Crystal	Symmetry	Case	Method	Result	measured
Sc2GeN(10-10) surface	P63/mmc	-	PBEsol	γ_surf 1.4 J/m²	-
LuYO3	Pnma	-	r2SCAN+rVV10	ΔHf -3.9 eV/atom	-
BaPd2As2(114) surface	I4/mmm	-	r2SCAN	work function 3.8 eV	-
Mg6SiO8	Fm-3m	-	a fit to the RPA's screening (on r2SCAN's bands)	inverse screening length μ 1.47 Å⁻¹	-
Ba8Bi15PO48	P312	-	HSE06	calculated band gap including spin-orbit coupling 2.33 eV	-
Pd3Sn2P	Cmc21	-	r2SCAN	theoretical density 8.93 g/cm3; formation energy with respect to competing phases 41 meV atom⁻¹; E_coh 4.17 eV/atom; density of states at the Fermi level 0.30 per eV per atom	-
CaNi3	R-3m	(01-12) surface	r2SCAN	γ_surf 1.5 J/m²	-
Li3LaBi2	P-3m1	-	r2SCAN	V/N 25 Å³/atom	volume = 24.06 Å³/atom (200 K, diffraction)